Computed values

According to rVV10, a two-dimensional (2D) nanosheet of 1T'-WTe2 (P2_1/m) (layer count 1) has a work function φ of 4.60 eV. Measurements on WTe2 (Pmn21) find a work function of 4.9 eV ((001) face, laser ARPES).

According to r2SCAN+rVV10, monoclinic TaWS3Te (Cm) (remark: doubtful: it includes the strain energy of another functional's geometry) has a heat of formation of -0.85 eV per atom.

According to DFT-HSE06, tetragonal Ca2AsH(001) surface (P4/nmm) (film 8.1 angstroms in thickness) has an E_vac − E_CBM of 1.33 eV.

According to DFT-PBEsol, a neutral Yb-on-Mn antisite in Yb2MnS4 (Fd-3m) (28-atom cell, from the pure elements) (remark: doubtful) has a ΔEf of -2.94 eV.

According to DFT-PBEsol, Mn replacing Ru (Mn_Ru) in cubic Ta3Ru (Pm-3n) (1 in every 8 substituted) has a mean density of states in a window of roughly ±0.4 eV centred on EF of 0.658 states/eV per atom.

According to DFT (LDA), trigonal PdTl2F6 (P-3m1) (remark: without LO-TO splitting) has a maximum zone-center phonon frequency (no LO-TO splitting) of 584 cm-1.

According to DFT-PBEsol, Ga substituting for Zn (next to 4 S) in Mg2Zn2S3Se (R3m) (1 in 8) has a ΔE_sub of 1.34 eV.

According to DFT-r2SCAN, monoclinic ScInAlN3 (P2/m) has a unit-cell parameter a of 5.428 Å, a lattice constant b of 3.129 Å and a lattice parameter c of 7.669 Å.

At the TM level, the (11-20) surface of Ga4AlP3As2 (R3m) (3.9 Å film) shows an E_vac − E_CBM of 3.68 eV.

According to PBEsol+SOC, a neutral vacant Mg site (Va_Mg) in trigonal ordered Mg0.25Cd0.75Se (P3m1) (32-atom supercell) (remark: doubtful: the moment doesn't fit the electron count, so bands are partly filled on this k-mesh) has a total spin magnetic moment of the cell of 1.8 μ_B, a maximum site-projected spin moment of 0.307 μ_B and a maximum absolute site-resolved orbital moment m_orb of 0.023 μ_B.

According to DFT-r2SCAN, a neutral Y-on-Ca antisite defect (Y_Ca) in monoclinic CaYSc2Se4 (P2/m) (32-atom supercell, referenced to the pure elements) has a ΔEf of 0.47 eV.

At the GLLB-SC level, a two-dimensional (2D) nanosheet of trigonal SnZnSSe (P3m1) (layer count 1) shows a CBM effective mass of 0.61 mₑ.